Formula & Symmetry & Case & observed & Functional & Remark & Result \\
\hline
Mg2Zr5O12 & P-1 & - & - & r2SCAN & - & lattice thermal conductivity along a at 300 K by the Boltzmann equation in r2SCAN 2.50 W/(m K); lattice thermal conductivity along b at 300 K by the Boltzmann equation in r2SCAN 2.71 W/(m K); lattice thermal conductivity along c at 300 K by the Boltzmann equation in r2SCAN 2.58 W/(m K); free path beyond which half of the heat is carried at 300 K by the Boltzmann equation in r2SCAN 21.4 nm; mean lattice thermal conductivity with one isotope of each element at 300 K by the Boltzmann equation in r2SCAN 2.63 W/(m K); share of the heat-carrying phonons' scattering that is by four-phonon collisions at 300 K by the Boltzmann equation in r2SCAN 11.0 % \\
NbLaNaKO5 & P4/nmm & - & volume 15.55 Å³/atom (diffraction) & r2SCAN & - & volume 15.4 Å³ per atom \\
CdI2-type HfSe2 & - & - & - & r2SCAN+rVV10 & - & energy of formation -1.54 eV per atom \\
ordered AgGa0.5Al0.5S2 & I-4 & temperature: 300, mass of: Al, mass: 69.7 & - & Boltzmann equation in r2SCAN, with Al's mass set to 69.7 & - & share of the lattice thermal conductivity that is tunnelling between modes at 300 K by the Boltzmann equation in r2SCAN, with one element's mass changed 11.30 %; share of the heat-carrying phonons' scattering that is by four-phonon collisions at 300 K by the Boltzmann equation in r2SCAN, with one element's mass changed 30.4 %; free path beyond which half of the heat is carried at 300 K by the Boltzmann equation in r2SCAN, with one element's mass changed 13.9 nm; lattice thermal conductivity along a at 300 K by the Boltzmann equation in r2SCAN, with one element's mass changed 1.11 W/(m K); lattice thermal conductivity along b at 300 K by the Boltzmann equation in r2SCAN, with one element's mass changed 1.11 W/(m K); lattice thermal conductivity along c at 300 K by the Boltzmann equation in r2SCAN, with one element's mass changed 0.92 W/(m K) \\
Sc2SiTe & R-3m & gap: HSE06, wavelength: 193, period: 100, width: 30, height: 150 & - & an index that was given by hand & with an index that was given by hand & wire-grid extinction ratio at 193 nm 13.3 dB; wire-grid transmittance at 193 nm 27 %; film's refractive index n at 193 nm 1.15; film's extinction coefficient k at 193 nm 1.96 \\
CeCaLi2F8 & I-4 & - & - & r2SCAN+rVV10 & - & energy of formation -3.84 eV per atom \\
BaSr2O3 & P-3m1 & - & - & r2SCAN & - & density 5.40 g/cm³; energy above competing phases 20 meV/atom; cohesive energy 5.24 eV/atom \\
Cu6LaCa2 & Imma & - & - & r2SCAN & - & net moment 0.00 μB per atom \\
Bi8Pt3Rh & P2/m & - & - & r2SCAN & - & phonon-limited resistivity at 300 K along the best direction in r2SCAN 16.87 μΩ cm \\
ordered GaTe0.25Se0.75 & P63mc & - & - & r2SCAN+D4 & - & shear modulus 18 GPa; Young's modulus 45 GPa \\
Cu4MnTe4 & C2/m & - & - & r2SCAN+U & - & density 6.64 g/cm³; energy above competing phases 52 meV/atom; states at Fermi level 0.45 per eV per atom \\
Ca2BiO6As & Cmc21 & - & - & HSE06 & - & calculated band gap 4.53 eV \\